compound	space group	case	method	remark	result	experiment
TaNbO5	Pm	at 6 GPa	r²SCAN	-	unit cell dimension a 3.807 angstrom; b-axis lattice constant 3.824 angstrom; c 6.740 angstrom; ρ 6.233 g/cm^3; mean nearest-neighbour distance 1.906 angstrom; min. Ta–1NN distance 1.915 angstrom	-
CPbSiSn	P3m1	-	rev-vdW-DF2	-	DOS near E_F (about ±0.4 eV) 0.346 states/eV per atom	-
In4Sn3Pb	I-42m	-	PBE+D3	doubtful: it includes the strain energy of another functional's geometry	E_f 0.04 eV atom⁻¹	-
Au2Ga	P63/mmc	-	GGA-PBEsol	-	ρ 15.21 g/cm^3; mean nearest-neighbour distance 2.692 angstrom; unit cell dimension a 4.564 angstrom; c 5.613 angstrom; mean first-shell distance at the Au site 2.915 angstrom	-
HfO6Sr2Zr	I4/m	-	GGA-PBEsol	-	calculated band gap 3.85 eV	-
Co3MnPbSn3	R3	-	GGA-PBEsol	-	calculated band gap 0.00 eV	-
AlAsInSb	Pmm2	constrained to the InAlPSb lattice	GGA-PBEsol	-	bulk modulus B_0 70 GPa	-
InO3Sc	R3c	-	MACE-MPA-0+D3(BJ) (machine-learned potential)	-	Voigt–Reuss–Hill shear modulus 73.28 GPa; Hill-averaged Young's modulus 192.2 GPa; c11 283.5 GPa; c12 141.7 GPa; c13 110.9 GPa; c33 242.9 GPa	-
PtS6SnW	P3m1	-	rev-vdW-DF2	-	E_f -0.49 eV atom⁻¹	-
Ni (nickel)	-	-	r²SCAN	-	DOS near E_F (about ±0.2 eV) 1.321 states/eV per atom; mean Fermi velocity ⟨v_F⟩ 3.338 10⁵ m/s; spin polarization near the Fermi level -77.91 %; maximum atom-resolved spin moment 0.738 μB	ordered moment = 0.6 μB (for Ni, reduced to saturation at 0 K)
Bi4LaPt4Y3	Cm	biaxial ε_∥ = +1.2%, (001) plane	PET-OMAD-S (machine-learned potential)	-	ΔE vs. the undeformed cell 3.508 meV atom⁻¹; average in-plane normal stress (+ tensile, − compressive) 1.805 GPa	-
ordered W0.25Mo0.75Te2	Imm2	-0.75% [001] uniaxial strain	rVV10	doubtful	electron effective mass m* 0.52 m_0	-
Bi4GeTe7	P-3m1	4 GPa	rVV10	-	min. optical phonon freq. at Γ (imag. as negative) 23.65 cm⁻¹	-
Cu6Pt	R-3m	biaxial ε_∥ = -2%, (0001) plane	EAM (force field)	-	V/N 11.8 Å³/atom	-
ordered CdTe0.5Se0.5	Cm	+3% [010] uniaxial strain	r2SCAN+D3(BJ)	-	electron effective mass m* 0.09 m_0	-
PbSiSn3	R3m	-	PET-MAD-S 1.6 (machine-learned potential)	without LO-TO splitting	highest phonon wavenumber at q = 0 (without LO–TO splitting) 314 cm⁻¹	-
LaLuO3 (lanthanum lutetium oxide)	P3m1	-	PET-OMat-S (machine-learned potential)	-	V/N 14.7 Å³/atom	-
Y2Se3 (yttrium(III) selenide)	Pnma	-	rev-vdW-DF2	-	unit cell dimension a 11.10 angstrom; b-axis lattice constant 4.005 angstrom; c 10.89 angstrom; ρ 5.687 g/cm^3; mean nearest-neighbour distance 2.890 angstrom; min. Y–1NN distance 2.869 angstrom	Y2Se3 (Fddd): density = 5.13 g/cm³
GeNiPdSi	P21/m	biaxial ε_∥ = +1.5%, (001) plane	CHGNet 0.3.0 (machine-learned potential)	-	ΔE vs. the undeformed cell 1.840 meV atom⁻¹; average in-plane normal stress (+ tensile, − compressive) 0.416 GPa	-
Ba3O9Ti2Zr	P4/mmm	biaxial ε_∥ = -3%, (100) plane	rigid-ion Morse (force field)	-	ΔE vs. the undeformed cell 26.69 meV atom⁻¹; average in-plane normal stress (+ tensile, − compressive) -11.18 GPa	-
Co2Si	Fm-3m	-	GGA-PBE	-	ρ 6.615 g/cm^3; mean nearest-neighbour distance 2.283 angstrom; unit cell dimension a 5.272 angstrom; average nearest-neighbor distance at the 4-coordinate Co site 2.283 angstrom	Co2Si (Pnma): density = 7.46 g/cm³ (X-ray)
K2O6SbTa	P4/mmm	-	GGA-PBEsol	-	E_f -2.16 eV atom⁻¹	-
CoAgSb4	P21/c	-	GGA-PBE	-	average nearest-neighbor distance at the 4-coordinate Sb site 2.761 angstrom	-
trigonal tellurium	P3121	biaxial ε_∥ = +1%, (0001) plane	CHGNet 0.3.0 (machine-learned potential)	doubtful: it relaxed to a cell whose proportions differ from the given one's by over 8%	ΔE vs. the undeformed cell 0.167 meV atom⁻¹; average in-plane normal stress (+ tensile, − compressive) 0.068 GPa	-